Within DFT-PBEsol, In₅GaAsPSb₄ (space group Cm, #8) is found to have a calculated band gap of 0.00 eV. ordered Mg₀.₅Cd₀.₂₅Zn₀.₂₅Te₀.₅Se₀.₅ (space group Pmm2, #25) was studied in hybrid DFT (HSE06), where its calculated band gap equals 2.16 eV. Within hybrid DFT (HSE06), CV₂ (space group P3̄m1, #164) (ε = +3% along [0001], all other strain components zero) is found to have a calculated band gap of 0.00 eV. Experimentally, unstrained VC0.5 (alloy, orthorhombic, Pbcn) has a band gap of 0 eV (a metal, no gap). Within PBE0, hawleyite (cadmium(II) sulfide) is found to have a calculated band gap of 2.78 eV. Experimentally, it has a band gap of 2.42 eV (sphalerite, 298 K). CsRbGeBrCl₃ (space group Imm2, #44) was studied in HISS, where its calculated band gap equals 2.17 eV. KYO₂ (space group P6₃/mmc, #194) was studied in PBE0, where its calculated band gap equals 6.45 eV. Within hybrid DFT (HSE06), Ag₂CdSnTe₄ (space group I4̄2m, #121) is found to have a calculated band gap of 0.61 eV. Within ωB97X, zinc-blende ZnS (space group F-43m) is found to have a calculated band gap of 8.03 eV. When it is measured, the band gap is 3.67 eV (zinc-blende, 298 K, direct, optical absorption). Within hybrid DFT (HSE06), ordered Zn₀.₅Hg₀.₅SnO₃ (space group R3, #146) (in the ZnHgPb₂O₆ lattice) is found to have a calculated band gap of 1.37 eV. Within DD-r2SCANH, Ti2PtNiGe2 (space group R3m) is found to have a calculated band gap of 1.11 eV. Ca₂AuN (space group R3̄m, #166) was studied in DFT-PBEsol, where its calculated band gap equals 0.63 eV. KAgH₃ (space group I4/mmm, #139) was studied in hybrid DFT (HSE06), where its calculated band gap equals 1.50 eV. Sc₂In₂YN₅ (space group R3m, #160) was studied in hybrid DFT (HSE06), where its calculated band gap equals 2.26 eV. CaZrN₂ (space group R3̄m, #166) was studied in LDA (VWN), where its calculated band gap equals 0.38 eV. Within DFT (LDA), MgY₂Ni₂ (space group Immm, #71) (at 1.5 GPa) is found to have a calculated band gap of 0.00 eV. ordered Mg₀.₅Cd₀.₅Sc₄Zr (space group I4/mmm, #139) was studied in HISS, where its calculated band gap equals 0.00 eV. Within DFT-PBEsol, Rb₂InScS₄ (space group P2/m, #10) is found to have a calculated band gap of 1.34 eV. NbIrP (space group P-62m) was studied in DFT (LDA), where its calculated band gap equals 0.00 eV. Within hybrid DFT (HSE06), ordered Hg₀.₂₅Zn₀.₇₅Te (space group R3m, #160) is found to have a calculated band gap of 1.21 eV. Within DFT (LDA), monoclinic Cu₂SiS₃ ((001) biaxial strain, ε_∥ = +3%, ε_⊥ = 0) is found to have a calculated band gap of 0.92 eV. Experiment gives unstrained Cu2SiS3 (Cc) a band gap of 2.56 eV (powder). Within PBEsol+DMFT, YNiAs (space group P6₃mc, #186) (in the YPdAs lattice) is found to have a calculated band gap of 0.00 eV. Within DD-r2SCANH, InGaAl2N4 (space group Cm) is found to have a calculated band gap of 3.53 eV. alpha-strontium metasilicate (space group C2/c, #15) ((100) plane strained biaxially by -1.6%) was studied in r2SCAN50, where its calculated band gap equals 9.72 eV. BaCaIrAgN (space group Imma) was studied in AM05, where its calculated band gap equals 0.00 eV.